As measured, ZnIn2Te4 (I-4) has a smallest direct gap of 1.87 eV (reflectivity). We ran r²SCAN0 on ZnIn2Te4 in I-4, #82 (at the r2SCAN+rVV10 geometry) and found that its calculated smallest direct gap is 2.60 eV. As measured, BaIn2O4 (P21/c) has a band gap of 2.8 eV (monoclinic, powder, diffuse reflectance). We ran HSE06+D3 on BaIn2O4 in P21/c and found that its calculated electronic band gap is 2.91 eV. When MgS (niningerite, Fm-3m) is measured, the formation enthalpy is -348 kJ/mol (298.15 K). When B3 MgS is calculated with r²SCAN0, the formation enthalpy is -1.71 eV atom⁻¹. We ran r2SCAN on FeGe2 in I4/mcm and found that its atomization energy per atom is 4.05 eV atom⁻¹. Experiment gives MgTiO3 (R-3) a highest zone-centre phonon of 714 cm⁻¹ (powder, 293 K, Raman spectroscopy). When geikielite (MgTiO3) in R-3 is calculated with revPBE (remark: without LO-TO splitting), the highest phonon wavenumber at q = 0 (without LO–TO splitting) is 680 cm⁻¹. When SrGeO3 in Pm-3m, #221 is calculated with HSE06+D3, the cell parameter a is 3.765 Å. When Fe2GeO4 (Fd-3m) is measured, the optical gap is 2.3 eV (spinel, single crystal, approximate, optical absorption edge). When brunogeierite (Fe2GeO4) (lattice parameters and atomic positions from r2SCAN+U) is calculated with HISS, the calculated smallest direct gap is 3.57 eV. As measured, YAg2 (I4/mmm) has a = 3.701, c = 9.201 Å (MoSi2 type). We ran BEEF-vdW on YAg2 in I4/mmm, #139 and found that its cell parameter a is 3.777 Å and its cell length c is 9.378 Å. When SrGa2O4 in P21/c, #14 is calculated with B3LYP, the calculated smallest direct gap is 5.10 eV. We ran B3LYP on Na3AlF6 in P21/c and found that its electronic dielectric constant is 1.80. Experiment gives Ba3Er2P4S16 (Pbcn) a = 19.078, b = 10.241, c = 12.568 Å (293 K, diffraction, on the paper's own axes). We ran SCAN on Ba3Er2P4S16 in Pbcn, #60 and found that its cell parameter a is 19.219 Å, its lattice parameter b is 10.287 Å and its cell length c is 12.617 Å. Experiment gives YbPO4 (I41/amd) a formation enthalpy of -1937 kJ/mol (powder, 298 K, oxide-melt drop solution calorimetry). When xenotime YbPO4 is calculated with RPBE, the formation enthalpy is -2.51 eV atom⁻¹. Experimentally, NaNiO2 (C2/m) has a = 5.321, b = 2.844, c = 5.582 Å (powder diffraction, on the paper's own axes). We ran rev-vdW-DF2 on O'3-NaNiO2 in C2/m and found that its cell parameter a is 5.415 Å, its lattice parameter b is 2.846 Å, its cell length c is 5.552 Å and its lattice parameter β is 111.14 degrees. When NaCeP2Se6 in P21/c, #14 (at the r2SCAN+rVV10 geometry) is calculated with LC-ωPBE, the calculated smallest direct gap is 7.77 eV. When HgCr2S4 in Fd-3m is calculated with vdW-DF-cx, the formation enthalpy is -0.60 eV atom⁻¹. When AlN (F-43m) is measured, the highest zone-centre phonon is 646 cm⁻¹ (film, infrared spectroscopic ellipsometry). We ran revTPSS on AlN in F-43m, #216 (remark: without LO-TO splitting) and found that its highest phonon wavenumber at q = 0 (without LO–TO splitting) is 645 cm⁻¹.